{"formula": "triclinic ordered InP0.75Sb0.25", "sg": "P1, No. 1", "case": "aluminum substitutional on indium (site 1 of 8), 1/16 substitution", "xc": "r2SCAN", "lattice constant a [Å]": 4.258, "length of lattice vector b [Å]": 7.390, "c lattice constant [Å]": 14.62, "average bond length at the dopant site (4 nearest neighbors) [Å]": 2.457, "per-atom volume change ΔV/V_0 [%]": -1.432}
{"formula": "monoclinic Al2In4P5As", "sg": "Cm, No. 8", "xc": "HSE06", "lattice constant a [Å]": 17.85, "length of lattice vector b [Å]": 4.095, "c lattice constant [Å]": 8.182}
{"formula": "orthorhombic Ta2TiGe6", "sg": "C222, No. 21", "xc": "r2SCAN", "lattice constant a [Å]": 4.937, "length of lattice vector b [Å]": 8.575, "c lattice constant [Å]": 6.760, "mass density [g cm⁻³]": 9.814, "average nearest-neighbor distance [Å]": 2.654, "minimum distance between any two atoms [Å]": 2.645}
{"formula": "rhombohedral AlCuNi2", "sg": "R-3m, No. 166", "case": "silicon substitutional on aluminum, 12.5% Si doping", "xc": "PBEsol", "lattice constant a [Å]": 2.583, "c lattice constant [Å]": 47.67, "average bond length at the dopant site (12 nearest neighbors) [Å]": 2.530, "per-atom volume change ΔV/V_0 [%]": -0.626}
{"formula": "monoclinic TlMgCsTe2", "sg": "C2/m, No. 12", "xc": "PBEsol", "lattice constant a [Å]": 18.93, "length of lattice vector b [Å]": 4.679, "c lattice constant [Å]": 10.12, "mass density [g cm⁻³]": 5.250, "average nearest-neighbor distance [Å]": 3.065, "interaxial angle β in the conventional cell [degrees]": 119.4}
{"formula": "monoclinic ZrSnK2Se4", "sg": "P2/m, No. 10", "xc": "r2SCAN", "lattice constant a [Å]": 7.375, "length of lattice vector b [Å]": 4.107, "c lattice constant [Å]": 7.826}
{"formula": "tetragonal SnPb3SeTe3", "sg": "P4mm, No. 99", "case": "antimony substitutional on tellurium (next to 6 Pb), 1/12 substitution", "xc": "r2SCAN", "lattice constant a [Å]": 4.518, "c lattice constant [Å]": 12.98, "average bond length at the dopant site (6 nearest neighbors) [Å]": 3.145, "per-atom volume change ΔV/V_0 [%]": -0.716}
{"formula": "hexagonal BiAgBa", "sg": "P-6m2, No. 187", "case": "arsenic substitutional on bismuth, 12.5% As doping", "xc": "r2SCAN", "lattice constant a [Å]": 4.891, "c lattice constant [Å]": 4.808, "average bond length at the dopant site (3 nearest neighbors) [Å]": 2.649, "per-atom volume change ΔV/V_0 [%]": -2.198}
{"formula": "cubic SnAuSb", "sg": "F-43m, No. 216", "xc": "r2SCAN", "lattice constant a [Å]": 6.789}
{"formula": "Bi2Te3-type In2Te3", "case": "selenium substitutional on tellurium (6-fold site), 1/21 substitution", "xc": "r2SCAN+D3(BJ)", "lattice constant a [Å]": 4.251, "c lattice constant [Å]": 29.35, "average bond length at the dopant site (6 nearest neighbors) [Å]": 3.032, "per-atom volume change ΔV/V_0 [%]": -0.719}
{"formula": "orthorhombic TiWNb2O8", "sg": "Cmmm, No. 65", "xc": "r2SCAN", "lattice constant a [Å]": 6.773, "length of lattice vector b [Å]": 6.878, "c lattice constant [Å]": 5.835, "mass density [g cm⁻³]": 6.665, "average nearest-neighbor distance [Å]": 1.951, "minimum distance between any two atoms [Å]": 1.903}
{"formula": "tetragonal CuAg3", "sg": "P4/nmm, No. 129", "case": "cadmium substitutional on silver (site 3 of 3), 1/24 substitution", "xc": "r2SCAN", "lattice constant a [Å]": 2.893, "c lattice constant [Å]": 15.21, "average bond length at the dopant site (13 nearest neighbors) [Å]": 2.871, "per-atom volume change ΔV/V_0 [%]": 0.469}
{"formula": "trigonal Al3La9O2", "sg": "P-3m1, No. 164", "case": "nitrogen substitutional on oxygen, 1/4 substitution", "xc": "r2SCAN", "lattice constant a [Å]": 7.152, "c lattice constant [Å]": 8.771, "average bond length at the dopant site (6 nearest neighbors) [Å]": 2.503, "per-atom volume change ΔV/V_0 [%]": 0.453}
{"formula": "monoclinic Cr2Sc2CSi2", "sg": "C2/m, No. 12", "xc": "PBEsol", "lattice constant a [Å]": 10.25, "length of lattice vector b [Å]": 3.453, "c lattice constant [Å]": 6.642, "mass density [g cm⁻³]": 4.476, "average nearest-neighbor distance [Å]": 2.139, "interaxial angle β in the conventional cell [degrees]": 124.2}
{"formula": "InZn2La", "case": "(001)-oriented slab, approximately 8 Å thick, indexed in the unit cell of the ordered structure", "xc": "PBEsol", "lattice constant a [Å]": 4.266, "length of lattice vector b [Å]": 5.275, "average nearest-neighbor distance [Å]": 2.796, "separation of the outermost nuclei along the surface normal [Å]": 5.252}
{"formula": "RuWO5", "sg": "Amm2", "xc": "r2SCAN", "lattice constant a [Å]": 3.736, "length of lattice vector b [Å]": 3.922, "c lattice constant [Å]": 12.35}
{"formula": "TlSe-type In0.5Ga0.5Se", "experiment": "a = 8.051, c = 6.317 Å (X-ray diffraction)", "xc": "r2SCAN", "lattice constant a [Å]": 8.119, "c lattice constant [Å]": 6.331, "mass density [g cm⁻³]": 5.451, "average nearest-neighbor distance [Å]": 2.617, "average nearest-neighbor distance around Se (CN = 2) [Å]": 2.434}
{"formula": "orthorhombic VTiNb2O8", "sg": "Imm2, No. 44", "xc": "r2SCAN", "lattice constant a [Å]": 6.658, "length of lattice vector b [Å]": 6.660, "c lattice constant [Å]": 6.034, "mass density [g cm⁻³]": 5.123, "average nearest-neighbor distance [Å]": 1.958, "minimum distance between any two atoms [Å]": 1.927}
{"formula": "trigonal VNbC", "sg": "P3m1, No. 156", "case": "sulfur substitutional on carbon (next to 6 V), 1/12 substitution", "xc": "r2SCAN", "lattice constant a [Å]": 3.054, "c lattice constant [Å]": 14.21, "average bond length at the dopant site (6 nearest neighbors) [Å]": 2.204, "per-atom volume change ΔV/V_0 [%]": 1.870}
{"formula": "MnRh2S4", "sg": "I41/amd", "case": "Pt substituting for Rh, 1 in 8", "xc": "r2SCAN", "lattice constant a [Å]": 7.091, "c lattice constant [Å]": 10.01, "average bond length at the dopant site (6 nearest neighbors) [Å]": 2.414, "per-atom volume change ΔV/V_0 [%]": 0.366}
{"formula": "monoclinic Nb2SrO6", "experiment": "a = 7.729, b = 5.599, c = 11.006 Å (powder XRD refinement, on the paper's own axes)", "xc": "HSE06", "lattice constant a [Å]": 7.731, "length of lattice vector b [Å]": 5.597, "c lattice constant [Å]": 10.99, "interaxial angle β in the conventional cell [degrees]": 90.34}
{"formula": "monoclinic Zn2Mg2SeTe3", "sg": "Pm, No. 6", "case": "chlorine substitutional on selenium, 1/4 substitution", "xc": "r2SCAN", "lattice constant a [Å]": 7.646, "length of lattice vector b [Å]": 4.450, "c lattice constant [Å]": 7.584, "average bond length at the dopant site (4 nearest neighbors) [Å]": 3.026, "per-atom volume change ΔV/V_0 [%]": 2.948}
{"formula": "rhombohedral SnSb2Te4", "sg": "R-3m, No. 166", "case": "aluminum substitutional on tin, 1/4 substitution", "xc": "r2SCAN+rVV10", "lattice constant a [Å]": 4.309, "c lattice constant [Å]": 41.66, "average bond length at the dopant site (6 nearest neighbors) [Å]": 2.942, "per-atom volume change ΔV/V_0 [%]": -2.102}
{"formula": "GeSiO4", "sg": "I41md", "xc": "r2SCAN", "lattice constant a [Å]": 6.081, "c lattice constant [Å]": 5.544}